First-principles data

crystal; theory; bandgap computed using r2SCAN with SOC [eV]; lab value
spinel Sc₂ZnSe₄; r²SCAN with spin-orbit coupling; 0.36; band gap = 1.35 eV (powder, diffuse reflectance)